Computed values

* half-Heusler ZrRhBi, -1% biaxial strain parallel to (001): r2SCAN (remark: without LO-TO splitting) highest-frequency Γ mode without LO–TO splitting 197 cm^-1
* rock salt gallium nitride, +4.5% biaxial strain parallel to (110): GFN1-xTB (tight binding) (remark: without LO-TO splitting) highest-frequency Γ mode without LO–TO splitting 85 cm^-1; vs measured: unstrained GaN (F-43m): highest zone-centre phonon 552 cm⁻¹
* trigonal CsKSbF6 (space group P3m1): HSE06 (remark: without LO-TO splitting) highest-frequency Γ mode without LO–TO splitting 505 cm^-1
* monoclinic Ag2Sb2O7 (space group C2/m): r2SCAN (remark: without LO-TO splitting) highest-frequency Γ mode without LO–TO splitting 810 cm^-1
* tetragonal ordered Sr0.5Ca0.5ZrN2 (space group P4mm), fixed SrCaTi2N4 cell: PBEsol (remark: without LO-TO splitting) highest-frequency Γ mode without LO–TO splitting 888 cm^-1
* Heusler MnRh2Sn (space group Fm-3m): HSE12 (remark: without LO-TO splitting) highest-frequency Γ mode without LO–TO splitting 223 cm^-1
* trigonal NbHf5C6 (niobium hafnium carbide) (space group P-3m1): PET-OMAD-S (machine-learned potential) (remark: without LO-TO splitting) highest-frequency Γ mode without LO–TO splitting 685 cm^-1
* rhombohedral Ca-Zn-Al compound Ca2ZnAl3 (space group R-3m): PBEsol (remark: without LO-TO splitting) highest-frequency Γ mode without LO–TO splitting 339 cm^-1
* Nb2AgC (space group R-3m): SevenNet-0 (machine-learned potential) (remark: without LO-TO splitting) highest-frequency Γ mode without LO–TO splitting 544 cm^-1
* monoclinic NbS2Cl2 (space group C2/m): rVV10 (remark: without LO-TO splitting) highest-frequency Γ mode without LO–TO splitting 561 cm^-1
* rhombohedral ScInSb2Te6 (space group R3m), fixed ScBiSb2Te6 cell: r2SCAN+rVV10 (remark: without LO-TO splitting) highest-frequency Γ mode without LO–TO splitting 229 cm^-1
* tetragonal Nb-Mo-Zn compound Nb2MoZn (space group P4/mmm), -2.25% uniaxial deformation along [110]: BEEF-vdW (remark: without LO-TO splitting) highest-frequency Γ mode without LO–TO splitting 246 cm^-1
* HfVSn (space group I4/mmm): PET-MAD-S 1.6 (machine-learned potential) (remark: without LO-TO splitting) highest-frequency Γ mode without LO–TO splitting 274 cm^-1
* Ruddlesden-Popper Sr3Fe2O6, under +4.5% shear between [001] and [110]: PET-OMat-S (machine-learned potential) (remark: not the ground state; without LO-TO splitting) highest-frequency Γ mode without LO–TO splitting 625 cm^-1
* CuSi (space group Immm), at 2.5 GPa: PBEsol (remark: without LO-TO splitting) highest-frequency Γ mode without LO–TO splitting 435 cm^-1
* orthorhombic CaGe (calcium germanide) (space group Cmcm), fixed CaSn cell: PBEsol (remark: without LO-TO splitting) highest-frequency Γ mode without LO–TO splitting 157 cm^-1